DFT results

Compound & Space group & System & measured & Theory & Remark & Result \\
\hline
trigonal Pd2Ge & P31m, #157 & Bi(Pd) (11-fold site), 1 in 18 & - & TM & doubtful: it includes the strain energy of another functional's geometry & energy of substitution 2.0 eV \\
SrMoNiP2 & I-4m2 & - & - & r²SCAN & - & second-order elastic constant C33 103.8 GPa; second-order elastic constant C44 25.47 GPa; polycrystalline Poisson's ratio ν (Hill average) 0.290; longitudinal wave velocity of the polycrystalline aggregate 5.132 km s⁻¹; polycrystalline transverse sound velocity 2.790 km s⁻¹; Debye temperature Θ_D from the average sound velocity 349.8 K \\
chalcopyrite AgGaS2 & I-42d & In substituting for Ga, 1 in 8 & undoped AgGaS2 (chalcopyrite, I-42d): band gap = 2.64 eV & GW (G0W0@HSE06) & - & calculated largest eigenvalue gap in the neighborhood of the Fermi level 2.256 eV; calculated energy of the lowest unoccupied state relative to the highest occupied state 2.256 eV \\
wurtzite aluminum arsenide & P63mc, #186 & - & AlAs (F-43m): volume = 22.67 Å³/atom (diffraction) & PBEsol & - & average volume per atom 23 Å3/atom \\
monoclinic HfZrTaSi6 & P2, #3 & - & - & r²SCAN & - & density of states N(E) averaged over approximately E_F ± 0.4 eV 0.260 states/eV per atom \\
Cu2Ti3CrS8 & R-3m & Te substituting for S (next to 1 Cu and 3 Ti), 1 in 16 & - & r2SCAN+rVV10 & not the ground state; doubtful & near-E_F spin polarization -8.56 %; total spin magnetic moment of the cell 5.274 μ_B \\
monoclinic PtSn2Nb2S10 & Cm, #8 & - & - & r2SCAN+D3(BJ) & - & a 22.39 angstrom; b-axis length 3.565 angstrom; cell parameter along the c axis 8.580 angstrom; density 4.775 g/cm³; avg. NN distance r_NN 2.426 angstrom; angle β between the conventional lattice vectors a and c 107.5 ° \\
orthorhombic InBPAs & Pmm2, #25 & - & - & OFR2 & - & density of states N(E) averaged over approximately E_F ± 0.4 eV 0.080 states/eV per atom \\
orthorhombic Ir2Rh (001) & Immm, #71 & 4.0 Å film & - & r2SCAN+SOC & - & workfunction 4.9 eV \\
Y5Ge3 & Fmmm & In substituting for Ge (9-fold site), 1 in 12 & - & LDA & - & density of states N(E) averaged over approximately E_F ± 0.4 eV 0.998 states/eV per atom \\
cobalt diselenide & - & film, in (001) orientation,, about 10 Å thick & - & PBEsol & - & workfunction 5.2 eV \\
cubic ScHfAl4 & F-43m, #216 & Vac(Hf)⁰, 48-atom cell, from the pure elements & - & PBEsol & - & defect formation enthalpy ΔH_f 2.6 eV \\
Ru4FeGa5 & P4/mmm & - & - & MACE-MPA-0 (machine-learned potential) & - & average volume per atom 14 Å3/atom \\
rhombohedral In7Te10 & R32, #155 & - & - & PBE0 & - & calculated largest eigenvalue gap in the neighborhood of the Fermi level 2.440 eV; calculated energy of the lowest unoccupied state relative to the highest occupied state 2.440 eV \\
orthorhombic ordered Hg0.4Zn0.6Se & Imm2, #44 & - & - & PBEsol & without LO-TO splitting & highest optical phonon frequency at Γ 221 cm-1 \\
orthorhombic ordered K0.5Na0.5C (010) & Pnma, #62 & 5.4 Å film & - & HSE06 & - & VBM depth below vacuum 4.9 eV \\
orthorhombic ordered ZnSe0.5Te0.5 & Pmm2, #25 & P(Se) (site 2 of 2), 1 in 6 & - & SCAN+rVV10 & doubtful: it includes the strain energy of another functional's geometry & energy of substitution 1.7 eV \\
triclinic Fe2Co4NiPd3 & P1, #1 & - & - & EAM (force field) & - & G_H 49.72 GPa; polycrystalline Young's modulus (Hill) 135.8 GPa; highest Γ-point phonon frequency of the simulation cell 270.1 cm-1; mixing enthalpy with respect to C2/m FeCo2Ni2 and C2/m FeCo2Pd2 11.68 meV atom⁻¹; polycrystalline Poisson's ratio ν (Hill average) 0.365; longitudinal wave velocity of the polycrystalline aggregate 4.924 km s⁻¹ \\
monoclinic titanium dibromide & C2/m, #12 & two-dimensional (2D) nanosheet, 1 layer & - & r2SCAN+D3(BJ) & - & CBM depth below vacuum 4.2 eV \\
tetragonal LaScRhSi2 & I-4m2, #119 & Sn(Si), 1 in 10 & - & HSE06 & - & density of states N(E) averaged over approximately E_F ± 0.4 eV 0.320 states/eV per atom \\
orthorhombic GaAl5P3Sb3 & Pmm2, #25 & - & - & PET-MAD-S 1.6 (machine-learned potential) & - & incompressibility 63 GPa \\
orthorhombic Cu2CdSiS2Te2 (110) & Fmm2, #42 & 14.4 Å film & - & HSE06 & - & surface formation energy 0.3 J/m^2 \\
Au4Ag4Sn & I4/mmm & neutral Ag vacancy, 27-atom cell & - & r2SCAN+SOC & - & density of states N(E) averaged over approximately E_F ± 0.4 eV 0.283 states/eV per atom \\
tetragonal TiNb2B2 & P4/mbm, #127 & - & - & MACE-MPA-0 (machine-learned potential) & - & average volume per atom 12 Å3/atom \\
monoclinic Ca3Zn2Si4 (010) & C2/m, #12 & 8.2 Å film & - & r²SCAN & - & avg. NN distance r_NN 2.573 angstrom; film thickness measured between the outermost atomic centers 6.316 angstrom; shortest interatomic distance 2.305 angstrom \\
SrHOCl & P63mc & Br substituting for Cl, 1 in 8 & - & PBEsol & - & energy of substitution 0.4 eV \\
rhombohedral Cs3RhF6 & R-3, #148 & K(Cs) (site 1 of 2), 1 in 9 & - & BLYP & doubtful: it relaxed to a cell whose proportions differ from the given one's by over 8% & energy of substitution -0.2 eV \\
tetragonal ZrTiPd & I4mm, #107 & Hf(Ti), 1 in 9 & - & r2SCAN-L & doubtful: it includes the strain energy of another functional's geometry & energy of substitution -0.1 eV \\
monoclinic TaSn3S8 & P2/m, #10 & P(S) (site 1 of 4), 1 in 16 & - & optB88-vdW & - & density of states N(E) averaged over approximately E_F ± 0.4 eV 0.331 states/eV per atom \\
monoclinic Cd3SeTe2 & Cm, #8 & Sb(Te) (site 3 of 4), 1 in 12 & - & r2SCAN+D3(BJ)-ATM & - & calculated largest eigenvalue gap in the neighborhood of the Fermi level 0.793 eV; calculated energy of the lowest unoccupied state relative to the highest occupied state 0.000 eV \\
orthorhombic MgPd2 & Pnma, #62 & - & - & HSE06 & - & calculated band gap 0.0 eV \\
tetragonal AgCuIn2Te4 & I-42m, #121 & - & - & PET-OMat-S (machine-learned potential) & - & average volume per atom 33 Å3/atom \\